Calculated properties

| Compound | Space group | Case | Functional | Remark | Result | experiment |
|---|---|---|---|---|---|---|
| BaSrTi2O6 | P4/mmm | +1.5% biaxial strain in the (001) plane | PBEsol | - | unit cell dimension a 5.660 Å; c-axis length 3.901 Å; mass density 5.537 g/cc; ⟨d_NN⟩ 2.140 Å; minimum distance from O to its nearest neighbors 1.951 Å; maximum distance from O to its first-shell neighbors 2.001 Å | - |
| cesium hafnium titanium chloride Cs4HfTiCl12 | R-3m, no. 166 | at 2 GPa | PBEsol | - | unit cell dimension a 6.982 Å; c-axis length 34.17 Å; mass density 4.087 g/cc; ⟨d_NN⟩ 2.622 Å; minimum distance from Cs to its nearest neighbors 3.469 Å; maximum distance from Cs to its first-shell neighbors 3.512 Å | - |
| lead cadmium zinc selenide Pb2Cd3ZnSe6 | P4/mmm, no. 123 | at 1.5 GPa | r2SCAN | - | unit cell dimension a 4.129 Å; c-axis length 16.93 Å; mass density 7.426 g/cc; ⟨d_NN⟩ 2.752 Å; minimum distance from Pb to its nearest neighbors 2.920 Å; maximum distance from Pb to its first-shell neighbors 2.990 Å | - |
| A-type Pr2O3 | P-3m1, no. 164 | - | PBE | - | unit cell dimension a 3.832 Å; c-axis length 6.012 Å; mass density 7.164 g/cc; ⟨d_NN⟩ 2.376 Å; minimum distance from Pr to its nearest neighbors 2.306 Å; maximum distance from Pr to its first-shell neighbors 2.655 Å | a = 3.85, c = 6 Å (powder X-ray diffraction), density 6.88 g/cm³ (trigonal) |
| Zn8S5Se3 | P3m1, no. 156 | +2% uniaxial strain along [1-100] | r2SCAN | - | unit cell dimension a 3.931 Å; c-axis length 25.33 Å; mass density 4.571 g/cc; ⟨d_NN⟩ 2.360 Å; minimum distance from Se to its nearest neighbors 2.417 Å; maximum distance from Se to its first-shell neighbors 2.458 Å | - |
| intermetallic Ca3La3Sn2 | Pmmm, no. 47 | -4.5% biaxial strain in the (001) plane | PBEsol | - | unit cell dimension a 4.685 Å; lattice constant b 4.741 Å; c-axis length 10.39 Å; mass density 5.569 g/cc; ⟨d_NN⟩ 3.333 Å; minimum distance from La to its nearest neighbors 3.333 Å | - |
| zinc tin sulfide ZnSnS2 | P-6m2, no. 187 | - | rev-vdW-DF2 | - | unit cell dimension a 3.842 Å; c-axis length 17.25 Å; mass density 3.738 g/cc; ⟨d_NN⟩ 2.437 Å; minimum distance from Zn to its nearest neighbors 2.237 Å; maximum distance from Zn to its first-shell neighbors 2.237 Å | - |
| intermetallic TiNbRu4Al2 | P4/mmm, no. 123 | -1% biaxial strain in the (001) plane | r2SCAN | - | unit cell dimension a 4.273 Å; c-axis length 6.158 Å; mass density 8.846 g/cc; ⟨d_NN⟩ 2.629 Å; minimum distance from Al to its nearest neighbors 2.625 Å; maximum distance from Al to its first-shell neighbors 2.642 Å | - |
| vanadium oxide V2O5 | I4/mmm, no. 139 | at 1.5 GPa | PBE | - | unit cell dimension a 4.971 Å; c-axis length 8.745 Å; mass density 2.795 g/cc; ⟨d_NN⟩ 1.786 Å; ⟨d_NN⟩ (V site, 5-fold coordination) 1.799 Å | V2O5 (Pmmn) at ambient pressure: density 3.34 g/cm³ |
| Hf3Si3N8 | R3, no. 146 | - | PBE | - | unit cell dimension a 9.250 Å; c-axis length 6.713 Å; mass density 7.328 g/cc; ⟨d_NN⟩ 1.808 Å; minimum distance from Hf to its nearest neighbors 1.969 Å; maximum distance from Hf to its first-shell neighbors 2.212 Å | - |
| intermetallic Li2ScTa | Pmm2, no. 25 | - | LDA | - | unit cell dimension a 2.717 Å; lattice constant b 5.229 Å; c-axis length 5.008 Å; mass density 5.595 g/cc; ⟨d_NN⟩ 2.705 Å; minimum distance from Ta to its nearest neighbors 2.717 Å | - |
| Ta2AsP | Imm2, no. 44 | +0.5% uniaxial strain along [010] | PBE | - | unit cell dimension a 3.375 Å; lattice constant b 3.438 Å; c-axis length 11.58 Å; mass density 11.56 g/cc; ⟨d_NN⟩ 2.562 Å; minimum distance from Ta to its nearest neighbors 2.531 Å | - |
| lead bismuth vanadium oxide Pb2BiVO6 | P4/mmm, no. 123 | at 12 GPa | PBEsol | not the ground state | unit cell dimension a 4.028 Å; c-axis length 7.941 Å; mass density 9.930 g/cc; ⟨d_NN⟩ 2.079 Å; minimum distance from V to its nearest neighbors 1.805 Å; maximum distance from V to its first-shell neighbors 1.805 Å | - |
| zinc oxide ZnO | P6_3mc, no. 186 | - | PBE | - | unit cell dimension a 3.270 Å; c-axis length 15.96 Å; mass density 5.486 g/cc; ⟨d_NN⟩ 1.999 Å | ZnO (zincite, P63mc): density 5.61 g/cm³ |
| lithium gadolinium oxide Li5GdO4 | Pmmn, no. 59 | - | PBE+U | - | unit cell dimension a 6.468 Å; lattice constant b 8.100 Å; c-axis length 4.740 Å | - |
| intermetallic Mn6PtNi5 | P2/m, no. 10 | -1.2% biaxial strain in the (010) plane | PBE | - | unit cell dimension a 6.720 Å; lattice constant b 2.954 Å; c-axis length 8.365 Å; mass density 8.788 g/cc; ⟨d_NN⟩ 2.524 Å; minimum distance from Pt to its nearest neighbors 2.636 Å | - |